Calculated properties

In experiments on VRh (P4/mmm), the volume is 13.58 Å³/atom (diffraction). With r2SCAN meta-GGA, we obtain for VRh (Cmmm) a volume per atom of 13.4 Å³ per atom.
With r2SCAN meta-GGA, we obtain for SrCuBi (P6₃/mmc) a volume per atom of 27.7 Å³ per atom.
As measured, La3Si2O7Cl3 (P21) has a volume of 16.28 Å³/atom (293 K, diffraction). Calculations on La₃Si₂O₇Cl₃ (P2₁) with r2SCAN meta-GGA yield a volume per atom of 16.4 Å³ per atom.
As measured, B2C18O4F12 (P21/c) has a volume of 11.63 Å³/atom (291 K, diffraction). Calculations on B₂C₁₈O₄F₁₂ (P2₁/c) with r2SCAN meta-GGA yield a volume per atom of 11.8 Å³ per atom.
Calculations on Ni₁₄Pt₂Si₁₆Cl (P1) (spin-unpolarized) with r2SCAN meta-GGA yield a volume per atom of 13.0 Å³ per atom.
With r2SCAN meta-GGA, we obtain for ErNbO4 (C2/c) a volume per atom of 12.0 Å³ per atom.
Calculations on V₂BN (Cmcm) with r2SCAN meta-GGA yield a volume per atom of 8.8 Å³ per atom.
With r2SCAN meta-GGA, we obtain for Y₁₆Zr₁₅TiO₅₆ (R-3m) a volume per atom of 13.0 Å³ per atom.
With r2SCAN meta-GGA, we obtain for Ti₂ZnSi₄ (Cmcm) a volume per atom of 14.1 Å³ per atom.
Calculations on Cd8Ga8BiP7S8 (P1) with r2SCANh yield a volume per atom of 23.1 Å³ per atom.
Calculations on PtSi₂ (Fm-3m) with r2SCAN meta-GGA yield a volume per atom of 16.0 Å³ per atom.
With r2SCAN meta-GGA, we obtain for CaSb₂Te₄ (R-3m) a volume per atom of 34.1 Å³ per atom.
Calculations on V₅C₂ (P-1) with OFR2 yield a volume per atom of 11.2 Å³ per atom.
Calculations on CaZnSi (P-6m2) with r2SCAN meta-GGA yield a volume per atom of 21.4 Å³ per atom.
With r2SCAN meta-GGA, we obtain for T2-Nb₅SiB₂ a volume per atom of 14.2 Å³ per atom.
Calculations on ScNi₃Si₂ (Pmmn) with r2SCAN meta-GGA yield a volume per atom of 13.0 Å³ per atom.
With r2SCAN meta-GGA, we obtain for ErTiO₃Br (C2/m) a volume per atom of 15.4 Å³ per atom.
Measurements on Fe5Si3 (P63/mcm) find a volume of 11.58 Å³/atom (diffraction). Calculations on Fe5Si3 (P63/mcm) with r2SCAN meta-GGA yield a volume per atom of 11.4 Å³ per atom.
With r2SCAN meta-GGA, we obtain for NdZrIr (Pnma) a volume per atom of 23.5 Å³ per atom.
With r2SCAN meta-GGA, we obtain for Ni₂ZnB (C2/m) a volume per atom of 9.9 Å³ per atom.
Experimentally, WSb2O6 (P-1) has a volume of 14.04 Å³/atom (295 K, diffraction). With r2SCAN+rVV10, we obtain for WSb₂O₆ (C2/m) a volume per atom of 13.9 Å³ per atom.
With r2SCAN meta-GGA, we obtain for IrZn₄ (I4/m) a volume per atom of 13.8 Å³ per atom.
With r2SCANh, we obtain for Ga₁₆Ge₈SeS₇ (I-4) a volume per atom of 22.1 Å³ per atom.
With r2SCAN meta-GGA, we obtain for Zr₆PdPb₂ (P-62m) a volume per atom of 22.6 Å³ per atom.
Calculations on CuSn₁₂Si₁₆As₃ (P1) with r2SCAN meta-GGA yield a volume per atom of 25.3 Å³ per atom.
Calculations on Nb₃AlB₈ (P6/mmm) with r2SCAN meta-GGA yield a volume per atom of 9.1 Å³ per atom.
With r2SCAN+rVV10, we obtain for AgScO₂ (P6₃/mmc) a volume per atom of 13.6 Å³ per atom.
With HSEsol, we obtain for Ag₁₅PbCdIn₁₅Se₁₆S₁₆ (C2) (spin-unpolarized) a volume per atom of 25.7 Å³ per atom.
Experimentally, Sn (Fd-3m) has a volume of 34.19 Å³/atom (diffraction). Calculations on diamond cubic Sn with r2SCAN+rVV10 yield a volume per atom of 34.9 Å³ per atom.
Calculations on SiS (Cmcm) with HSE06 hybrid DFT yield a volume per atom of 25.5 Å³ per atom.
Experimentally, Sr2Ta2O7 (Cmc21) has a volume of 13.84 Å³/atom (diffraction). With r2SCAN+rVV10, we obtain for Sr₂Ta₂O₇ (Cmcm) a volume per atom of 13.9 Å³ per atom.
Calculations on PrZrO₂N (P2₁/c) with r2SCAN meta-GGA yield a volume per atom of 13.9 Å³ per atom.